Crystal	Space group	System	Method	Remark	Result	observed
Ba4Hf2ZrPbO12	I4/mmm	-	HSE03	doubtful: it includes the strain energy of another functional's geometry	mixing energy relative to Ba2HfPbO6 and Ba2HfZrO6 in the P4/mmm structure -6.337 meV atom⁻¹	-
ordered W0.5Mo0.5Se2	Pmma	sheet, layer count 1	HSE06@PBE	doubtful: the step to a band edge, which was taken from another method's bands, may not hold here	theoretical energy gap 2.0 eV	W0.5Mo0.5Se2 (monolayer, P63/mmc): optical gap = 1.57 eV (monolayer, 300 K, photoluminescence)
WSeTe	P-3m1	sheet, 3-layer stack	r²SCAN+D3(BJ)	-	mean nearest-neighbour (NN) spacing 2.602 Å; z_max − z_min of the atomic positions 16.94 Å; average interlayer spacing 6.696 Å	-
zinc-blende ZnSe	F-43m	-	PBEsol	-	cell parameter a 5.638 Å; ρ 5.350 g/cm³; mean nearest-neighbour (NN) spacing 2.441 Å; Se–neighbour distance averaged over the 4 closest atoms 2.441 Å	a = 5.67 Å (cubic), density = 5.27 g/cm³ (Irtran 4)